Simulation summary

Formula; Symmetry; System; Theory; Remark; Result; lab value
YNaGe₂S₄; No. 10; -; DFT (LDA); -; computed E_g (direct) 1.002 eV; -
Na3SF; Pm-3m; -; DSH; -; "computed E_g (direct) 4.935 eV; median optical transition energy 8.834 eV"; -
CsCaBi; No. 129; 3 GPa; DD-RSH-CAM; -; computed E_g (direct) 2.365 eV; -
AlSbSSe₃; No. 1; -; hybrid DFT (HSE06); -; computed E_g (direct) 2.479 eV; -
In₃GaAl₂As₆; No. 21; -; SCAN0; -; computed E_g (direct) 1.866 eV; -
Y₆WO₁₂; No. 148; ε_[0001] = +2%, uniaxial; GLLB-SC; -; computed E_g (direct) 5.265 eV; -
ordered RuSi₀.₅Ge₀.₅; No. 4; cell parameters taken from Fe₂SiGe; hybrid DFT (HSE06); -; computed E_g (direct) 0.757 eV; unstrained RuSi0.5Ge0.5 (alloy, P213): band gap 0.2 eV (electrical transport)
PbSnS₂; No. 38; biaxially strained by +1% in the (001) plane; rSCAN; -; computed E_g (direct) 1.160 eV; -
Sn₃PbO₈; No. 6; +2% biaxial (001) strain at constant perpendicular cell length; DFT (r2SCAN); -; computed E_g (direct) 0.918 eV; -
ordered ZrS₀.₂Se₁.₈; No. 156; biaxially strained by -1% in the (0001) plane; HSEsol; -; computed E_g (direct) 1.548 eV; -
Y₄LaIn₃O₁₂; No. 2; -; DFT-PBEsol; -; computed E_g (direct) 2.998 eV; -
stillwellite-type lead borophosphate; -; biaxially strained by -1.2% in the (101̄0) plane; B3PW91; -; "computed E_g (direct) 6.549 eV; median optical transition energy 12.05 eV"; -
C₆H₄Br₂O₂S; No. 7; -; HSE06+D3; -; computed E_g (direct) 4.254 eV; -
C7H16F3NO3S; P-1; at 0.5 GPa; DD-RSH-CAM; -; computed E_g (direct) 11.57 eV; -
Bi2YS4Cl; C2/m; -; hybrid DFT (HSE06); -; computed E_g (direct) 2.828 eV; -
Na₂SnBrI₃; No. 107; 6 GPa; GW (G0W0 from r²SCAN); -; computed E_g (direct) 0.612 eV; -
Sr3HfSnO7; I4mm; -; hybrid DFT (HSE06); -; computed E_g (direct) 5.090 eV; -
BaPbHf₂O₆; No. 25; sheared by +2.25% between the [001] and [010] axes; DFT-PBEsol; -; computed E_g (direct) 3.672 eV; -
ordered Mg₀.₄Hg₀.₆Se₀.₈Te₀.₂; No. 44; -; hybrid DFT (HSE06); -; computed E_g (direct) 0.716 eV; -
Ca₃In₃Sn₂VO₁₄; No. 150; -; DD-r²SCANH; -; "computed E_g (direct) 3.728 eV; median optical transition energy 9.627 eV"; -
C₁₁H₂₀N₂Se₃; No. 1; -; M06-2X; -; computed E_g (direct) 5.273 eV; -
PInO₃; No. 62; -; GAM; -; computed E_g (direct) 1.799 eV; -
ordered SnSe₀.₈Te₀.₂; No. 139; cell parameters taken from Pb₅Se₄Te; hybrid DFT (HSE06); doubtful: the gap is so narrow that the bands may be crossed or inverted; computed E_g (direct) 0.026 eV; unstrained SnSe0.8Te0.2 (alloy, Pnma): optical gap 0.6 eV (298 K, Te content approximately 20%, near solubility limit)
InGa₆As₇; No. 160; cell parameters taken from InGa₆P₇; DFT-PBEsol; -; computed E_g (direct) 0.677 eV; -
K4Cu2PSb; Amm2; -; DSH; -; computed E_g (direct) 2.400 eV; -
C4H4GaI3N2; P-1; at 4 GPa; r²SCAN-L; -; computed E_g (direct) 2.199 eV; -
SiO₂ (silicon(IV) oxide); No. 141; ε_[100] = -1%, uniaxial; DD-RSH-CAM; -; computed E_g (direct) 11.85 eV; unstrained SiO2 (P42/mnm): optical gap 8.75 eV (single crystal, 290 K, optical absorption threshold)
alpha-elemental boron; -; ε_[112̄0] = -1.6%, uniaxial; HSE03; -; "computed E_g (direct) 2.126 eV; harmonic mean of the directional hole effective masses 0.266 mₑ"; "B (amorphous): smallest direct gap 2.08 eV (298 K, onset of direct absorption, tentative assignment, 0.37 um film, optical absorption); unstrained B (β-rhombohedral, R-3m): hole mass 1.8 m_e"
C₁₆F₈I₂; No. 14; -; r²SCAN+D3(BJ)-ATM; -; computed E_g (direct) 2.323 eV; -
GaCl₃ (gallium chloride); No. 2; 2 GPa; r²SCAN+rVV10; -; computed E_g (direct) 4.246 eV; -
C₄H₄N₂O₃; No. 2; 3 GPa; DD-r²SCANH; -; computed E_g (direct) 5.065 eV; -
TlGaSSe; No. 186; ε_[112̄0] = +3.6%, uniaxial; HSE06+D3; -; "computed E_g (direct) 0.774 eV; strain energy E_s 6.780 meV atom⁻¹; uniaxial normal stress (compression negative) 2.302 GPa"; -